Within DFT-LDA, trigonal zinc silicon nitride (ZnSiN₂) (P3m1, #156) ((101̄0) in-plane biaxial strain of +2%) is found to have a calculated smallest direct gap of 0.653 eV. Within PBEsol+D3(BJ), β-lithium antimonide (strained +3.6% in shear between [001] and [110]) is found to have a calculated smallest direct gap of 2.495 eV. When Li3Sb (Fm-3m) is measured, the smallest direct gap is 3.1 eV (film, optical). YScN2 (P3m1) (on the lattice of YAlN2) was studied in DFT-LDA, where its calculated smallest direct gap equals 2.777 eV. rock-salt BaS (Fm-3m) (-1.5% biaxial strain in the (111) plane) was studied in PBE0, where its calculated smallest direct gap equals 3.982 eV. As measured, unstrained BaS (NaCl structure, Fm-3m) has a smallest direct gap of 3.94 eV (2 K, at X).